DFT results

r²SCAN gives LaLuO3 [R-3c] a lowest zone-center optical phonon frequency (negative if imaginary) of -105.6 cm⁻¹.
GGA-PBE predicts that Si2GeC [P63mc] has an average volume per atom of 15.6 Å³ per atom.
PBE+D3(BJ)+U predicts that Mg7HgSe6Te2 [Amm2] has a computed direct gap Eg,dir of 1.495 eV.
GGA-PBEsol predicts that rhombohedral indium oxide has an average volume per atom of 12.7 Å³ per atom. In experiments on In2O3 (R-3c), the volume is 12.61 Å³/atom (diffraction).
LDA gives cadmium silicon arsenide [P3m1] a density of electronic states g(E) within roughly 0.2 eV on either side of the Fermi level of 0.379 states/eV per atom and a mean Fermi velocity ⟨vF⟩ of 3.989 10⁵ m/s.
HSE06@PBE predicts that anti-Ruddlesden-Popper Sr4P2O has a computed direct gap Eg,dir of 2.120 eV.
LDA gives zinc-blende indium phosphide (+1.2% biaxial strain in the (001) plane) (remark: doubtful: the gap is so narrow that the bands may be inverted) an orientationally averaged effective hole mass (harmonic average) of 0.063 m0. As measured, unstrained InP (F-43m) has a hole mass of 0.4 m_e (averaged).
GGA-PBEsol gives Hf2ZrGeSi2N8 [C2] (+2% uniaxial strain along [010], other dimensions held) (remark: doubtful: the differences between the cells may be largely numerical noise or rounding) an electron effective mass of 0.69 m0.
EAM (force field) gives Ni5Au2 [C2/m] (-1% biaxial strain in the (001) plane) a strain-induced change in total energy of 1.214 meV atom⁻¹ and an avg. in-plane stress (+ = tension) of -1.595 GPa.
GGA-PBEsol predicts that Ga2NP [R3m] has a formation enthalpy of -0.24 eV per atom.
AM05 gives cubic Ba2BiTaO6 [Fm-3m] (+3% uniaxial strain along [111]) a strain-induced change in total energy of 3.355 meV atom⁻¹ and a uniaxial normal stress (compression negative) of 2.123 GPa.
GGA-PBEsol predicts that Ga7P4As3 [R3] (+1% biaxial strain in the (0001) plane) has a lowest zone-center optical phonon frequency (negative if imaginary) of 85.68 cm⁻¹.
GGA-PBEsol gives YSc4N5 [I4/mmm] a lowest zone-center optical phonon frequency (negative if imaginary) of 92.17 cm⁻¹.
GGA-PBEsol predicts that InGa2N3 [Cm] (-1.5% biaxial strain in the (001) plane) has an average volume per atom of 12.4 Å³ per atom.
B3LYP predicts that CdPbS2 [P3m1] (on the lattice of CdHgS2) has a computed direct gap Eg,dir of 2.853 eV.
MACE-MPA-0 (machine-learned potential) gives lead metaantimonate [R-3m] a lowest zone-center optical phonon frequency (negative if imaginary) of 35.64 cm⁻¹.
GGA-PBE predicts that Sr4SSe3 [R-3m] (+1% uniaxial strain along [11-20]) has a lattice parameter c of 43.13 Å, a volumetric mass density of 4.211 g/cc, an average nearest-neighbor distance of 3.108 Å, a d_min(Sr–first shell) of 3.063 Å, a maximum distance from Sr to its first-shell neighbors of 3.147 Å and an average transverse strain of -0.254 %.
SCAN predicts that InGaAsBi [Pmm2] (remark: doubtful) has a density of electronic states g(E) within roughly 0.2 eV on either side of the Fermi level of 0.068 states/eV per atom.
LDA predicts that an ultrathin sheet of ReMoS2Se2 has a density of electronic states g(E) within roughly 0.2 eV on either side of the Fermi level of 0.512 states/eV per atom.
LDA gives cubic barium zirconate [Pm-3m] (-1% uniaxial strain along [111]) a computed direct gap Eg,dir of 3.206 eV. In experiments on unstrained BaZrO3 (cubic perovskite, Pm-3m), the smallest direct gap is 4.86 eV (UV-visible transmittance).
GGA-PBEsol predicts that Mn2CoNi [Pmmm] (remark: not the ground state) has a volumetric mass density of 9.193 g/cc, an average nearest-neighbor distance of 2.392 Å, a unit cell dimension a of 2.420 Å, a cell length b of 3.507 Å, a lattice parameter c of 4.842 Å and a mean Mn-site bond distance (CN = 12) of 2.440 Å.
GGA-PBE gives MgSnSiO5 [Amm2] an electron effective mass of 0.34 m0.
GGA-PBE predicts that Co3NiSi8 [Pm-3m] has a computed band gap of 0.00 eV.
PBE+D3(BJ) gives InBPSb [R3m] (remark: without LO-TO splitting) a highest Γ-point phonon frequency of 685 cm⁻¹.
r²SCAN predicts that B2Al4PAs5 [Cm] (remark: doubtful: it includes the strain energy of another functional's geometry) has a formation enthalpy of -0.30 eV per atom.
r²SCAN predicts that Ag2Se [P212121] (+0.75% biaxial strain in the (001) plane) has an average volume per atom of 20.1 Å³ per atom. In the lab, unstrained Ag2Se (P212121) shows a volume of 19.80 Å³/atom (diffraction).
r2SCAN0 gives BaTiO3 [Amm2] (+3% uniaxial strain along [010], other dimensions held) a computed band gap of 4.86 eV. In the lab, BaTiO3 (P4mm) shows a band gap of 3.3 eV (n-type).
PBE+SOC predicts that an ultrathin sheet of WMoSe3S (remark: doubtful) has an ionization potential of 5.32 eV.
GGA-PBE gives NbWMo2S8 [Pmm2] a density of electronic states g(E) within roughly 0.4 eV on either side of the Fermi level of 0.228 states/eV per atom.
HSE06@PBE predicts that GaAl2PAs2 [P3m1] (at 1 GPa) has a computed band gap of 1.90 eV.
EAM (force field) predicts that PtAl2 [I4/mmm] (-3% biaxial strain in the (001) plane, other dimensions held) has a lowest zone-center optical phonon frequency (negative if imaginary) of 170.4 cm⁻¹.
HSE06 predicts that CrVSe4 [Imma] has a computed band gap of 0.00 eV.